Calculated properties

With r²SCAN+D4, we obtain for SiPH6I (space group R3m, #160) a formation energy of -0.1 eV/atom.

Calculations on Ti5S8 (titanium sulfide) (space group P-3m1, #164) with r2SCAN yield a formation energy of -1.6 eV/atom.

Calculations on MnOsSi (manganese osmium silicide) (space group Pnma, #62) with r2SCAN yield a formation energy of -0.4 eV/atom.

With r²SCANh, we obtain for BaLiSeF (space group P4/nmm, #129) a formation energy of -2.8 eV/atom.

Calculations on CaMgP2Se6 (space group R3) with HSE06+D3 yield a formation energy of -0.9 eV/atom.

With PBE, we obtain for B19 PtTi (space group Pmma, #51) a formation energy of -0.9 eV/atom.

With r²SCAN+rVV10, we obtain for Na2Bi2Al3F17 (sodium bismuth aluminum fluoride) (space group P-1, #2) (non-spin-polarized) a formation energy of -3.3 eV/atom.

With r2SCAN, we obtain for palmierite-type Nb2Ba3O8 a formation energy of -3.2 eV/atom.

With r2SCAN, we obtain for the Li-Pd-Pb compound Li8Pd9Pb3 (space group R-3m, #166) a formation energy of -0.4 eV/atom.

Calculations on Te2Br (space group Cm) with r²SCAN+rVV10 yield a formation energy of -0.2 eV/atom. As measured, Te2Br (phase not stated) has a formation enthalpy of -48.2 kJ/mol, or -0.167 eV/atom (298 K, e.m.f. of galvanic cells).

Calculations on the Zr-Rh compound Zr5Rh3 (space group P63/mcm, #193) with r2SCAN yield a formation energy of -0.6 eV/atom.

Calculations on BeC2O (space group P-6m2, #187) with PBE yield a formation energy of -1.2 eV/atom.

Calculations on Ca2Cu2ZnGe3 (calcium copper zinc germanide) (space group P21/m, #11) with r2SCAN yield a formation energy of -0.5 eV/atom.

With HSE06, we obtain for Pb2Bi2O4Te (space group I4/mmm) a formation energy of -0.9 eV/atom.

Calculations on Na3PO4 (space group Pmn21) with r2SCAN yield a formation energy of -2.4 eV/atom. Experiment gives Na3PO4 (P-421c) a formation enthalpy of -1925 kJ/mol (298 K).

Calculations on MoAlSi (space group P3212) (no spin) with r2SCAN yield a formation energy of -0.4 eV/atom.

Calculations on Fe2Co4B3 (iron cobalt boride) (space group I4/mcm, #140) with r2SCAN yield a formation energy of -0.2 eV/atom.

With r²SCAN+rVV10, we obtain for CsLiInCl5 (cesium lithium indium chloride) (space group P4/nmm, #129) a formation energy of -1.8 eV/atom.

Calculations on Li2MgC (lithium magnesium carbide) (space group P63/mmc, #194) with r2SCAN yield a formation energy of 0.2 eV/atom.

Calculations on KCdCO3F (space group P-6c2, #188) with r2SCAN yield a formation energy of -1.9 eV/atom.

Calculations on the Gd-Pd-Ag-Al compound Gd3PdAg2Al3 (space group P-62m, #189) with r2SCAN yield a formation energy of -0.6 eV/atom.

With r²SCAN+rVV10, we obtain for RbLaHf2O6 (space group Amm2) (no spin) a formation energy of -3.6 eV/atom.

Calculations on the Cu-Hf-Ga compound Cu2HfGa (space group Fm-3m, #225) with r2SCAN yield a formation energy of -0.3 eV/atom.

Calculations on Ti5CAs3 (space group P63/mcm, #193) with r2SCAN yield a formation energy of -1.0 eV/atom.

Calculations on SnF4 (stannic fluoride) (space group C2/c, #15) with PBE yield a formation energy of -2.3 eV/atom. When SnF4 (I4/mmm) is measured, the formation enthalpy is -1171 kJ/mol.

Calculations on CaMo2N2 (calcium molybdenum nitride) (space group R-3m, #166) with r2SCAN yield a formation energy of -0.7 eV/atom.

With r2SCAN, we obtain for Sr3PCl3 (space group Pm-3m, #221) a formation energy of -2.3 eV/atom.

With r2SCAN, we obtain for Zr2NiAs (zirconium nickel arsenide) (space group P21/m, #11) a formation energy of -0.9 eV/atom.

Calculations on Ni2LiTeO6 (space group P1, #1) with r2SCAN yield a formation energy of -1.3 eV/atom.

Calculations on the Lu-Y-Co compound LuY2Co (space group Pnma, #62) with PBEsol yield a formation energy of -0.2 eV/atom.

With r2SCAN, we obtain for Y2CuGeBi (space group P63/mmc, #194) a formation energy of -0.9 eV/atom.

With r²SCAN+rVV10, we obtain for Cs2KBi (space group P63/mmc) a formation energy of -0.5 eV/atom.